Simulation summary

At the DFT (PBEsol) level, CGe$_5$Si$_4$ (Imm2) shows a DOS within ~0.2 eV of E$_F$ of 0.126 states/eV per atom. At the SOGGA level, In$_2$Ir$_2$MgNiZr$_3$ (Amm2) shows a DOS within ~0.2 eV of E$_F$ of 0.619 states/eV per atom. According to rev-vdW-DF2, TaW3SSe7 (P3m1) (-1% uniaxial strain along [11-20]) has a DOS within ~0.4 eV of E$_F$ of 0.226 states/eV per atom, a strain energy per atom of 1.256 meV/atom and a uniaxial normal stress (compression negative) of -1.784 GPa. At the DFT (r2SCAN) level, CsGeBiBr6 (P312) shows an E$_{form}$ of -1.2 eV per atom. At the PET-OMat-S (machine-learned potential) level, CdHg$_2$MgSe$_4$ (P3m1) (P3m1 site ordering, fraction of unlike pairs = 30%) shows an average volume per atom of 30 Å³/atom. According to SevenNet-l3i5 (machine-learned potential), NaCu2VS4 (P-42m) (-1.2% uniaxial strain along [110]) has an average volume per atom of 24 Å³/atom. According to PET-OMAD-S+D3(BJ) (machine-learned potential), Al$_2$P$_2$Sr (P6$_3$/mmc) has a B$_0$ of 70 GPa. At the MGGAC level, Br$_2$H$_2$Hf$_2$SeTe (Pm) (remark: doubtful) shows a m$_e$* of 0.67 m₀. At the TM level, ClHSTi (R3m) shows a m$_e$* of 1.64 m₀. At the SCAN level, CdHgMg$_2$Se$_4$ (P3) (remark: doubtful: it includes the strain energy of another functional's geometry) shows a configurational energy (P3m1 ordering taken as zero) of 0.385 meV/atom. According to vdW-DF2, NiSc$_3$Zn$_2$ (P$\bar{3}$m1) (under 12 GPa pressure) has an average volume per atom of 17 Å³/atom. According to DFT (PBEsol), Ag$_2$GaInPt$_4$ (P4/mmm) has a DOS within ~0.4 eV of E$_F$ of 0.283 states/eV per atom. At the optPBE-vdW level, F$_5$In$_2$OW (I4mm) (under 3 GPa pressure) shows an average volume per atom of 17 Å³/atom. At the DFT (PBEsol) level, neptunium monotelluride (Fm$\bar{3}$m) shows a B$_0$ of 66 GPa. In the lab, NpTe (Fm-3m) shows a bulk modulus of 62 GPa. According to PET-OMat-S (machine-learned potential), RhPdAs (P4/nmm) has an average volume per atom of 16 Å³/atom. According to hybrid DFT (HSE06), dolomite CaMgC2O6 (R-3) (+1.6% uniaxial strain along [11-20], other dimensions held) has a calculated E$_g$ of 7.2 eV.